DFT results

- tetragonal tungsten bronze K<sub>3</sub>Li<sub>2</sub>Nb<sub>5</sub>O<sub>15</sub> (P4/mbm), under biaxial strain of +1.5% in the (110) plane: DFT-PBEsol hole effective mass (harmonic mean over directions) 1.985 m0, energy relative to the unstrained structure 6.541 meV/atom, mean in-plane normal stress in the tension-positive convention 5.370 GPa
- CaIn<sub>2</sub> (P6<sub>3</sub>/mmc): DFT-r2SCAN lattice constant a 4.904 Å, c 7.811 Å, density 5.506 g cm⁻³, mean NN distance 3.035 Å, minimum first-shell distance around Ca 3.235 Å, d<sub>max</sub> from Ca to its first coordination shell 3.906 Å [experimental value: a = 4.9, c = 7.75 Å (CaIn2 type)]
- SrCaB4C4 (P4/mcc): HSE12 (remark: doubtful: it includes the strain energy of another functional's geometry) ΔE vs. I422 order -0.943 meV/atom
- YCu<sub>2</sub>Sb (P6<sub>3</sub>/mmc): PET-OMat-S (machine-learned potential) formation energy from the elements -0.47 eV/atom
- C<sub>4</sub>H<sub>12</sub>I<sub>4</sub>N<sub>2</sub> (P-1), P = 3 GPa: HSE06+D3 volume 12.5 Å^3/atom [experimental value: C4H12I4N2 (P-1) at ambient pressure: volume 14.74 Å³/atom (295 K, diffraction)]
- Co<sub>2</sub>PdFe<sub>4</sub> (I4mm), under biaxial strain of +0.8% in the (110) plane: DFT-PBEsol electronic DOS in a window of about ±0.2 eV centered on the Fermi energy 0.724 states/eV per atom, DOS spin polarization near E<sub>F</sub> -32.98 %, maximum spin magnetic moment on a single atom 2.804 Bohr magnetons, energy relative to the unstrained structure 1.531 meV/atom, mean in-plane normal stress in the tension-positive convention 2.685 GPa
- MnOsSi<sub>2</sub> (P2<sub>1</sub>): DFT-r2SCAN formation energy from the elements -0.39 eV/atom
- Ca<sub>2</sub>LaInSi (I4mm), under biaxial strain of -0.5% in the (001) plane: DFT-r2SCAN perpendicular strain ε<sub>⊥</sub> along the (001) normal 0.275 %
- Hf<sub>2</sub>SnGeO<sub>8</sub> (Pmmm): r2SCAN0 (remark: doubtful: it includes the strain energy of another functional's geometry) ΔE vs. Immm order 10.49 meV/atom
- NbTi<sub>2</sub>Si<sub>2</sub>C<sub>5</sub> (P3m1): AM05 electronic DOS in a window of about ±0.2 eV centered on the Fermi energy 0.374 states/eV per atom
- Pb3Ti2SnO9 (Cm): DFT-PBEsol formation energy from the elements -2.10 eV/atom
- Ca<sub>3</sub>Ta<sub>2</sub>O<sub>3</sub>S<sub>4</sub> (P6<sub>3</sub>): OFR2 formation energy from the elements -2.20 eV/atom